Rb4Ge(P2S6)2 (C2/c, #15) by r2SCANh → heat of formation -0.82 eV per atom
T′-Nd2CuO4 (I4/mmm) by vdW-DF3-opt2 → heat of formation -2.77 eV per atom
β-MgMoO4 (C2/m) by PET-OMATPES (a learned potential that was trained on r2SCAN), at its own relaxed structure and not DFT's → heat of formation -2.48 eV per atom; vs experiment: formation enthalpy -1400.4 kJ/mol (monoclinic, 298 K)
lanthanum palladium arsenide LaPd2As2 (I4/mmm, #139) by vdW-DF3-opt2 → heat of formation -0.91 eV per atom
Ba5In4Te4S7 (Imm2, #44) by r2SCANh → heat of formation -1.61 eV per atom
Ba3InS4Cl (I4/mcm, #140) by GGA-PBE → heat of formation -1.80 eV per atom
FeSi-type RuGe by revPBE → heat of formation -0.25 eV per atom
Eu9MgB20O41S2 (P6_3/m, #176) by r2SCAN+D4 → heat of formation -2.90 eV per atom
beta-Ge3N4 (P63/m) by optB88-vdW → heat of formation -0.11 eV per atom; vs experiment: Ge3N4 (phase not stated): formation enthalpy -65.3 kJ/mol (298 K)
YNiAl2 (Cmcm) by MS2 → heat of formation -0.63 eV per atom
rock-salt MnO (Fm-3m), on the r2SCAN+U structure by RPA (remark: from α-Mn and O₂ molecules) → heat of formation -1.98 eV per atom; vs experiment: formation enthalpy -385 kJ/mol, or -2 eV/atom (cubic, 298 K)
KEuPSe4 (P21/m) by HSEsol → heat of formation -1.13 eV per atom
CdI2-type magnesium iodide by GGA-PBE → heat of formation -1.07 eV per atom; vs experiment: formation enthalpy -364.1 kJ/mol (quoted from a thermochemical compilation)
GdCOB (Cm, #8) by optB88-vdW → heat of formation -3.26 eV per atom
cubic germanium telluride by RPBE → heat of formation -0.04 eV per atom; vs experiment: GeTe (R3m): formation enthalpy -33.5 kJ/mol
α-molybdenum disilicide (I4/mmm, #139) by LAK → heat of formation -0.39 eV per atom; vs experiment: formation enthalpy -31 kcal/mol (298 K)